Calculated properties

1. VWSe₂S₂ (P3m1, no. 156): DFT-LDA calculated band gap 0.00 eV
2. CdSSe₄ (Pmn2₁, no. 31): GGA-PBEsol (remark: without LO-TO splitting) top zone-centre optical mode 430 cm-1
3. AgInMn₂O₆ (C2/c, no. 15): r²SCAN largest local magnetic moment (spin contribution) 3.620 μ_B
4. CeSb (Fm3̄m, no. 225): GGA-PBEsol magnetic moment 0.38 μB per atom; vs experimental value: saturation moment per atom = 1 μB (field-aligned paramagnetic phase above the 1/3 plateau, single crystal, SQUID magnetometry)